Compound	Space group	System	Theory	Calculated smallest direct gap [eV]	experiment
beta-bismuth monoiodide	C2/m	-	PBEsol+D3(BJ)	0.655	band gap = 0.14 eV (ARPES on cleaved)
Mo2S3Te	P3m1	+1.5% uniaxial strain along [0001], other dimensions held	B3LYP	1.758	-
Ag2PbAsI	P3m1	+1.5% biaxial strain in the (0001) plane	PBEsol	0.485	-
Si2GeO6	C222	at 5 GPa	LDA	4.681	-
tetragonal tungsten trisulfide	P4/ncc	-	revTPSS	0.965	-
monoclinic GeSi5N8	Pm	ε_biax = -2% in the (001) plane	r2SCAN	4.890	-
trigonal InGaN2	P3m1	keeping the InAlN2 lattice	GW (G₀W₀@PBE)	1.052	In0.5Ga0.5N (alloy, wurtzite, P63mc): band gap = 1.75 eV (film, 295 K, optical absorption)
orthorhombic Pb2ZrSnO6	Pmm2	-	PBE	2.200	-
orthorhombic PbTiO4	Cmmm	ε_biax = +1.2% in the (001) plane	HSE06	2.326	-
WMoSe4	-	2D sheet, ε_yy = +1.5%, other strain components zero, y in-plane and ⊥ shortest lattice vector	HSE06@PBE	2.046	-
monoclinic AgAlSeTe	Cc	(001) biaxial strain, ε_∥ = -3.6%, ε_⊥ = 0	HSE06@PBE	2.183	-
high-temperature clinoenstatite (MgSiO3)	C2/c	-	HSE06@PBE	6.446	MgSiO3 (enstatite, Pbca): band gap = 8.8 eV (300 K, normal-incidence specular reflectance)
orthorhombic InAl3Sb4	Amm2	+2% [001] uniaxial strain	HSE06@PBE	1.247	-
rhombohedral HfSiC2	R3m	+1.5% [1-100] uniaxial strain	r2SCAN	1.596	-
monoclinic ZnCdIn4Se8	C2	+1% [001] uniaxial strain	mBJ	1.983	-
K3Sb	P63/mmc	-	MS2	0.760	band gap = 1.1 eV (hexagonal, Na3As type, n-type)